Calculated properties

Crystal; Space group; Case; lab value; Functional; Calculated band gap Eg [eV]
Sr2FeVO6; P4/mmm, No. 123; -; -; r²SCAN; 0.00
RuCo3Si8; Cmmm, No. 65; -; -; DFT-LDA; 0.00
YAlN2; P4/mmm; -; -; HSE03; 1.34
NaSb3O9; P6/mmm, No. 191; under biaxial strain of -2% in the (0001) plane; -; GGA-PBE; 0.00
Nb4CNS2; P-3m1; +3.6% shear strain between [1-100] and [0001]; -; RPBE; 0.00
InGaSe2; -; atomically thin sheet; -; GGA-PBEsol; 1.63
Bi2O2Se; I4/mmm, No. 139; -; -; GGA-PBEsol; 0.43
β-Li3Sb; -; -; band gap 1.25 eV (β); HSE06@PBE; 1.19
CuYS2; I-42d, No. 122; -; -; PBE0; 3.15
2H-ScCuO2; P63/mmc; -1.2% biaxial strain in the (10-10) plane; unstrained ScCuO2 (phase not stated): optical gap 3.3 eV; B3LYP; 4.03
Ta2MoGa; Fm-3m; on the lattice of Ta2MoLi; -; GGA-PBEsol; 0.00
Ir2Pd; I4/mmm, No. 139; -3% [001] uniaxial strain, lateral dimensions fixed; -; SCAN; 0.00
HfSi3O8; P3m1, No. 156; -; -; HSE06@PBE; 6.17
Hg3ZnS2Se2; Cm, No. 8; -; -; GGA-PBEsol; 0.00
zinc blende ZnTe; -; -; band gap 2.39 eV (2 K); r2SCANh; 2.50
SnGeN2; Ima2, No. 46; +1.5% (001) biaxial strain, out-of-plane dimension fixed; -; r²SCAN; 0.94
Pb2GeSi5; Cm, No. 8; -3% [010] uniaxial strain, lateral dimensions fixed; -; GGA-PBEsol; 0.00
AlB5N6; P-62m; -1.5% uniaxial strain along [1-100]; -; r2SCAN+D3(BJ); 4.41
Mg3PAs; Pmm2, No. 25; -; -; GGA-PBE; 1.25
Ti4Al2CN; P-3m1, No. 164; -; -; WC; 0.00
MoW2O9; Cmmm, No. 65; +3% axial strain in the [001] direction; -; PBE0; 1.88
SrCaTi2O6; I-42m, No. 121; +1% axial strain in the [110] direction; -; GGA-PBEsol; 2.10
beta-FeB; Pnma; +1.2% biaxial strain in the (001) plane; unstrained FeB (Pnma): band gap 0 eV (a metal, no gap); GGA-PBE; 0.00
HfTiSi4; Amm2, No. 38; +1.5% [100] uniaxial strain, lateral dimensions fixed; -; GGA-PBE; 0.00